When orthorhombic B6NP5 (space group Pmm2) is calculated with GFN1-xTB (tight binding), the arithmetic mean of the Voigt and Reuss shear moduli is 108.8 GPa, the Hill Young's modulus EH is 272.3 GPa, the ν (Hill average) is 0.252, the estimated Vickers hardness (empirical correlation) is 16.43 GPa, the longitudinal wave speed cL in a polycrystal is 10.50 km/s and the transverse acoustic velocity vT in polycrystalline form is 6.049 km/s.
When tetragonal Cd5OSe4 (space group I-4m2) is calculated with PBEsol, the arithmetic mean of the Voigt and Reuss shear moduli is 14.08 GPa, the Hill Young's modulus EH is 39.11 GPa, the elastic constant C11 is 89.76 GPa, the elastic constant C12 is 45.13 GPa and the elastic constant C13 is 52.54 GPa.
We ran PET-OMAD-S (machine-learned potential) on orthorhombic MgZn3STeSe2 (space group Pmm2) and found that its arithmetic mean of the Voigt and Reuss shear moduli is 22.76 GPa, its Hill Young's modulus EH is 60.11 GPa, its Γ-point frequency of the computational cell's topmost phonon branch is 303.8 cm⁻¹, its excess enthalpy over a mechanical mixture of Pmm2 MgZn3SSe3 and Pmm2 MgZn3STe3 is 10.76 meV/atom, its ν (Hill average) is 0.321 and its longitudinal wave speed cL in a polycrystal is 4.275 km/s.
When fergusonite YTaO4 (space group C2/c) is calculated with PBEsol, the arithmetic mean of the Voigt and Reuss shear moduli is 77.70 GPa, the Hill Young's modulus EH is 201.3 GPa, the ν (Hill average) is 0.295, the longitudinal wave speed cL in a polycrystal is 5.918 km/s, the transverse acoustic velocity vT in polycrystalline form is 3.189 km/s and the Debye temperature from elastic constants is 461.7 K. In experiments on YTaO4 (P2/c), the Young's modulus is 182 GPa (film, nanoindentation).